As measured, CaAl2S4 (Fddd) has a band gap of 4.83 eV (single crystal, 13 K, optical absorption). calcium thioaluminate in Cccm was studied in HSE06, where its calculated band gap E_g equals 4.86 eV.
Within PBEsol+SOC, Au₃Co₂NiO₆ in C2/m (remark: not the ground state) is found to have a net magnetization of 0.09 μB/atom.
As measured, Nb2C (phase not stated) has a formation enthalpy of -185.8 kJ/mol (298 K). niobium hemicarbide in Pnnm was studied in r²SCAN, where its ΔE_f equals -0.62 eV atom⁻¹.
CsIF in I4/mmm was studied in HSE06, where its calculated band gap E_g equals 3.04 eV.
When unstrained FeS (mackinawite, P4/nmm) is measured, the density is 4.3 g/cm³ (natural mineral, minor Ni, calculated from X-ray cell). When unstrained FeS (tetragonal, P4/nmm) is measured, a = 3.674, c = 5.033 Å. Within r2SCAN+D3(BJ), FeS in P4/nmm (+2% uniaxial strain along [100]) is found to have a unit-cell parameter c of 4.965 Å, a density of 4.630 g/cm^3, an average nearest-neighbour interatomic distance of 2.137 Å, a shortest bond length from Fe to its first coordination sphere of 2.137 Å, a longest Fe–X distance (X = first-shell neighbor) of 2.155 Å and an average lateral strain of -0.844 %.
Within HSE06, AuPbAs in P3m1 (at the lattice parameters of AuSbAs) (remark: doubtful) is found to have a ⟨v_F⟩ of 10.96 10⁵ m/s.
SnB2TiO6 in R-3 was studied in PBEsol, where its incompressibility equals 119 GPa.
Within PBEsol, Au₅Se in P6̄2m is found to have an electronic DOS in a window of about ±0.2 eV centered on the Fermi energy of 0.186 states/eV per atom, a shear modulus (VRH average) of 22.36 GPa, a Young's modulus (Voigt–Reuss–Hill average) of 63.88 GPa, a C11 of 181.5 GPa, a C12 of 140.2 GPa and a C13 of 124.4 GPa.
In the lab, SiO2 (P3221) shows a volume of 12.54 Å³/atom (diffraction). alpha-quartz silicon(IV) oxide in P3₂21 was studied in LDA+U, where its cell volume per atom equals 11.6 Å3/atom.
Within PET-OMAD-S (machine-learned potential), ordered GaP₀.₂As₀.₈ in I4̄m2 is found to have a shear modulus (VRH average) of 38.21 GPa, a Young's modulus (Voigt–Reuss–Hill average) of 96.17 GPa, a C11 of 125.5 GPa, a C12 of 24.48 GPa, a C13 of 49.04 GPa and a C33 of 100.8 GPa.
LiNbO2 in P63/mmc was studied in QSGW, where its calculated band gap E_g equals 2.84 eV.
Within LDA, LiAgAl₂Se₃Te in P1 (remark: doubtful: it includes the strain energy of another functional's geometry) is found to have a ΔE_f of -0.72 eV atom⁻¹.